Task: estimate the HSE06@PBE result for HfZrO4 in R-3m.
Answer: theoretical band gap Eg 5.53 eV

Q: What does DFT-PBE give for B2 NiMn in Pm-3m (+2% (001) biaxial strain) (remark: without LO-TO splitting)?
A: The top zone-centre optical mode is 240 cm⁻¹.

Task: estimate the DFT-PBEsol result for Ga2Al4As3Sb3 in Cm (-0.75% biaxial strain in the (100) plane).
Answer: electron band mass 0.07 m₀

Q: What does PET-OMat-S (machine-learned potential) give for AlSb?
A: The isotropic shear modulus μ (Hill approximation) is 28.21 GPa, the VRH-averaged elastic modulus E is 71.06 GPa, the second-order elastic constant C11 is 75.05 GPa, the second-order elastic constant C12 is 36.37 GPa, the second-order elastic constant C44 is 36.34 GPa and the Poisson's ratio from the Hill-averaged bulk and shear moduli is 0.260.
In experiments on AlSb (F-43m), the shear modulus is 31.9 GPa, the Young's modulus is 79.4 GPa (zincblende, isotropic polycrystal average), the C11 is 89.4 GPa (300 K), the C12 is 44.3 GPa (cubic ZnS structure), the C44 is 41.6 GPa (cubic ZnS structure) and the Poisson's ratio is 0.26 (polycrystal, 298 K).

Task: estimate the DFT-PBE result for GeTeO₄ in Cmmm (remark: doubtful).
Answer: electron band mass 0.92 m₀

Q: What does PET-MAD-S 1.6 (machine-learned potential) give for LiAsSe₂ in Cc (remark: doubtful: the cell is unstable against strain in DFT)?
A: The isotropic shear modulus μ (Hill approximation) is 14.69 GPa, the VRH-averaged elastic modulus E is 35.40 GPa, the Poisson's ratio from the Hill-averaged bulk and shear moduli is 0.205, the longitudinal sound velocity vl (polycrystalline) is 3.008 km s⁻¹, the S-wave velocity of the polycrystalline material is 1.833 km s⁻¹ and the Debye temperature from elastic constants is 212.7 K.

Task: estimate the PET-OMAD-S (machine-learned potential) result for 8H-SiC (under uniaxial strain of +1% in the [1-100] direction).
Answer: V/N 10.4 A^3/atom
As measured, unstrained SiC (8-layer polytype, P63mc) has a volume of 10.34 Å³/atom (diffraction).

Q: What does DFT-r2SCAN give for InAgO in Cmme?
A: The theoretical band gap Eg is 0.00 eV.

Q: What does PET-MAD-S 1.6 (machine-learned potential) give for NaAlMo₂O₈ in P2?
A: The lowest optical phonon frequency at Γ (imaginary shown as negative) is 86.73 cm⁻¹.

Task: estimate the AM05 result for ideal β-cristobalite GeO2 in Fd-3m (-1% biaxial strain in the (110) plane).
Answer: strain energy Es 2.044 meV per atom and average of the two in-plane principal stresses (tension taken as positive) -1.542 GPa

Task: estimate the SevenNet-l3i5 (machine-learned potential) result for LaFe₃Si₂ in P6/mmm (remark: without LO-TO splitting).
Answer: top zone-centre optical mode 378 cm⁻¹

Task: estimate the DFT-PBEsol result for tetragonal LaOF (under uniaxial strain of -1.2% in the [110] direction).
Answer: strain energy Es 1.433 meV per atom and uniaxial stress σ (positive in tension) -2.219 GPa